Simulation summary

1. Sn₂Pt₂S₇Se (space group P3m1): HSE06 calculated bandgap 1.22 eV
2. osbornite (titanium nitride): optB88-vdW atomic volume 9.6 A^3/atom; vs lab value: volume 9.51 Å³/atom (diffraction)
3. NaLiTe₂ (space group P6₃/mmc): LDA density of electronic states g(E) within roughly 0.2 eV on either side of the Fermi level 0.151 states/eV per atom
4. KCdSb (space group P4/nmm), +3% (001) biaxial strain, out-of-plane dimension fixed: PBEsol mean nearest-neighbor separation 3.201 Å, d_min(Sb–first shell) 2.981 Å, distance from antimony to the furthest atom in its first coordination sphere 2.981 Å
5. calcite-type iron borate (space group R3̄c), magnetic ordering: ferromagnetic: HSE03 calculated bandgap 2.34 eV
6. Al₂PAs (space group R3m), in the unit cell of Ga₂PAs: GFN1-xTB (tight binding) (remark: without LO-TO splitting) highest optical phonon frequency at Γ 344 1/cm
7. SnSiO₄ (space group Cmmm), under 5 GPa: PBEsol unit-cell edge length a 6.234 Å, b lattice parameter 6.384 Å, cell parameter along the c axis 2.941 Å, ρ 5.980 g cm⁻³, mean nearest-neighbor separation 1.827 Å, mean Sn-site bond distance (CN = 6) 2.027 Å
8. InGaAlSb3 (space group Imm2), +0.5% uniaxial strain along [001]: PBEsol (remark: without LO-TO splitting) highest optical phonon frequency at Γ 315 1/cm
9. GeSi₃ (space group R3m), ε_biax = +3% in the (0001) plane: PBE (remark: without LO-TO splitting) highest optical phonon frequency at Γ 464 1/cm; vs lab value: Si0.75Ge0.25 (diamond-type random alloy, Fd-3m): highest zone-centre phonon 502 cm⁻¹ (film, 300 K, Raman scattering)
10. SnGeS₂ (space group Pmn2₁): LDA calculated bandgap 0.53 eV
11. AlGa₃O₆ (space group Cm), ε_biax = +2% in the (010) plane: GFN1-xTB (tight binding) E(ε) − E(0) 6.580 meV per atom, mean in-plane stress σ_∥ (positive = tensile) 4.623 GPa
12. SiGe (space group R3̄m): r2SCAN calculated bandgap 0.64 eV; vs lab value: Si0.5Ge0.5 (alloy, amorphous): optical gap 1.45 eV (film, hydrogenated a-Si,Ge:H, about 50 at.% Ge, glow discharge, Tauc plot)
13. zirconium tetrachloride (ZrCl₄) (space group P2/c), -1.5% uniaxial strain parallel to [010]: PBE+D3(BJ) (remark: without LO-TO splitting) highest optical phonon frequency at Γ 396 1/cm
14. SbTaAs2Cl2 (space group P3m1): r²SCAN+rVV10 density of electronic states g(E) within roughly 0.2 eV on either side of the Fermi level 0.745 states/eV per atom
15. lead zirconate (PbZrO₃) (space group Pnma): SevenNet-0 (machine-learned potential) structural energy difference relative to the Pbam form 6.86 meV per atom
16. PZT 50/50 (Pb₂ZrTiO₆) (space group P4mm): PBE ρ 7.564 g cm⁻³, mean nearest-neighbor separation 2.044 Å, unit-cell edge length a 5.665 Å, mean Zr-site bond distance (CN = 6) 2.144 Å
17. GeSSe (space group P3m1): rev-vdW-DF2 atomic volume 21.4 A^3/atom
18. Ge₂Sn (space group P3̄m1): GFN1-xTB (tight binding) lowest optical phonon frequency at Γ (imaginary shown as negative) 35.59 1/cm
19. zinc aluminate (ZnAl₂O₄), 2D form: PBE valence band maximum below the vacuum level 4.84 eV
20. HfWO5 (space group Amm2): LDA ρ 7.623 g cm⁻³, mean nearest-neighbor separation 1.900 Å, unit-cell edge length a 3.822 Å, b lattice parameter 3.820 Å, cell parameter along the c axis 13.20 Å, mean Hf-site bond distance (CN = 5) 2.012 Å
21. CsHgAs₃O₆ (space group R3), +2% (0001) biaxial strain, out-of-plane dimension fixed: TPSS hole conductivity effective mass (directional harmonic mean) 0.965 m_e
22. nickel monoaluminide (NiAl) (space group R3̄m), CuPt-type input structure: PET-OMAD-S (machine-learned potential) bulk elastic modulus 137 GPa; vs lab value: NiAl (Pm-3m): bulk modulus 158 GPa
23. HZO (HfZrO₄) (space group P4̄m2), ε_biax = +2.4% in the (001) plane: PET-OMat-S (machine-learned potential) E(ε) − E(0) 21.59 meV per atom, mean in-plane stress σ_∥ (positive = tensile) 12.10 GPa
24. Sr₂SnHfO₆ (space group P4/mmm), under 8 GPa: PBEsol atomic volume 13.0 A^3/atom
25. WHfO₄ (space group Cmmm), +2.4% (001) biaxial strain, out-of-plane dimension fixed: PBE mean nearest-neighbor separation 2.080 Å, d_min(W–first shell) 2.068 Å, distance from tungsten to the furthest atom in its first coordination sphere 2.091 Å
26. In₂AlP₃ (space group P3m1), +2% (112̄0) biaxial strain, out-of-plane dimension fixed: LDA calculated direct band gap 0.532 eV
27. cubic barium metaplumbate (space group Pm3̄m): AM05 (remark: doubtful) density of electronic states g(E) within roughly 0.2 eV on either side of the Fermi level 0.123 states/eV per atom
28. TiV2NbO8 (space group Cmmm), -1% biaxial strain in the (001) plane: PET-OMat-S (machine-learned potential) atomic volume 10.9 A^3/atom
29. Pb₂ZrRuO₆ (space group I4mm): SevenNet-l3i5 (machine-learned potential) lowest optical phonon frequency at Γ (imaginary shown as negative) -123.5 1/cm
30. TiMo₃Al₂C₂ (space group P3m1), +2% uniaxial strain parallel to [0001]: LDA E(ε) − E(0) 4.176 meV per atom, uniaxial stress (+ tensile, − compressive) 5.188 GPa
31. hexagonal cadmium selenide: PBEsol+D3 elastic constant C33 85.50 GPa, elastic constant C44 12.28 GPa, Poisson's ratio (Voigt–Reuss–Hill average) 0.389, isotropic aggregate V_P 3.622 km/s, shear sound speed (polycrystalline) 1.544 km/s, Debye temperature derived from elastic moduli 173.0 K; vs lab value: C33 84.5 GPa (at room temperature, on a single crystal), C44 13 GPa (hexagonal, 298 K, ultrasound), Poisson's ratio 0.37, longitudinal speed of sound 3.63 km/s, transverse speed of sound 1540 m/s (hexagonal, class 6mm, piezoelectrically stiffened shear mode v4D), Debye temperature 181 K
32. KYS₂ (space group R3̄m): PBE ρ 3.047 g cm⁻³, mean nearest-neighbor separation 2.880 Å, unit-cell edge length a 4.053 Å, cell parameter along the c axis 22.08 Å, mean Y-site bond distance (CN = 6) 2.771 Å; vs lab value: a = 4.022 Å (α-NaFeO2 type, X-ray diffraction)